| Crystal | Symmetry | Case | Theory | Remark | Calculated band gap [eV] | expt. |
|---|---|---|---|---|---|---|
| Rb$_2$Se$_3$ | Cmc2$_1$ | uniaxially strained by -2.25% along [010] | HSE06@PBE | - | 1.32 | - |
| Mo$_2$SSe$_3$ | P3m1 | - | GW (G0W0 from PBE) | - | 1.02 | - |
| Al$_4$As$_3$Sb | R3m | under 4 GPa pressure | r2SCANh | - | 1.30 | - |
| gamma-indium(III) selenide | - | - | HSE06@PBE | - | 1.82 | band gap = 1.81 eV (γ) |
| nickel monoaluminide | C2/m | (010) in-plane biaxial strain of +2%, no out-of-plane cell relaxation | LDA (VWN) | - | 0.00 | unstrained NiAl (CsCl structure, Pm-3m): band gap = 0 eV (metallic, no gap) |
| hydrogen chloride phase III | - | - | LDA | - | 5.49 | - |
| TaWC2 | Pmm2 | - | LAK | - | 0.00 | - |
| CsPbFBr2 | P4/mmm | -1.5% uniaxial strain along [110] | rev-vdW-DF2 | - | 1.91 | - |
| copper(I) sulfide | R$\bar{3}$m | - | HSE06 | - | 1.87 | Cu2S (P21/c): band gap = 1.2 eV (p-type) |
| SnGeSb$_4$Te$_8$ | P2/m | - | r²SCAN | - | 0.00 | - |
| wurtzite zinc oxide | P6$_3$mc | - | GW (G0W0 from PBE) | - | 2.14 | band gap = 3.3 eV (adamantine, 300 K) |
| MgZn$_3$S$_4$ | Pm | - | PBE0@PBE | - | 4.33 | Zn0.75Mg0.25S (alloy, P63mc): band gap = 3.95 eV (film, 300 K, optical transmission) |
| AuGaCl4 | C2/m | at 3 GPa | HSE06@PBE | - | 3.23 | - |
| HfZr3TiN5 | Cm | +2.4% uniaxial strain along [001] | r²SCAN | - | 0.00 | - |
| Ge1 S4 Se4 Sn2 Zr1 | C2 | with the lattice vectors of Sn2TiGeS4Se4 | r²SCAN | - | 1.67 | - |
| SnWS$_4$ | P3m1 | - | LDA | - | 0.00 | - |
| GaAlBi$_2$ | P3m1 | [0001] axis strained by -4.5%, remaining dimensions unchanged | r2SCAN+D3(BJ) | - | 0.00 | - |
| Pb$_2$HfTiO$_6$ | P4/mmm | - | HSEsol | - | 2.85 | - |
| ZrGe$_2$SiO$_8$ | C2/m | - | HSE06 | - | 4.37 | - |
| HfVTi2O8 | Cmm2 | -1% biaxial strain in the (100) plane | optB86b-vdW | - | 0.00 | - |
| HfNbP$_2$ | P$\bar{3}$m1 | 10% unlike-species pairs, P$\bar{3}$m1 ordering | GGA-PBEsol | - | 0.00 | - |
| c-boron nitride | - | - | GW (G0W0 from PBE) | - | 6.10 | band gap = 6.4 eV (zincblende, 300 K) |
| Cs$_3$ZnBr$_5$ | I4/mcm | - | TPSS | - | 4.11 | - |
| Mg$_3$SSe$_2$ | P3m1 | - | GW (G0W0 from LDA) | - | 3.71 | - |
| HfZrN$_2$ | P4/mmm | -0.8% isotropic strain within the (001) plane | GGA-PBE | - | 0.00 | - |
| K$_2$ClBr | P4/mmm | - | HSE06+D3(BJ) | - | 5.23 | - |
| CdZn$_3$Te$_4$ | P$\bar{4}$3m | - | GGA-PBEsol | - | 1.01 | - |
| BeHgZn2Te4 | Pm | (001)-plane biaxial strain: +4.5%, cell clamped out of plane | GGA-PBEsol | - | 0.53 | - |
| tetragonal LaOF | P4/nmm | - | GW (G0W0 from PBE) | doubtful | 7.42 | - |
| SnSi3O8 | Immm | - | HSE06 | - | 4.96 | - |
| SiGe$_3$O$_8$ | C2/m | - | rev-vdW-DF2 | - | 1.85 | - |
| ZrMoIr$_2$Si$_2$ | Pmc2$_1$ | under 8 GPa pressure | revTPSS | - | 0.00 | - |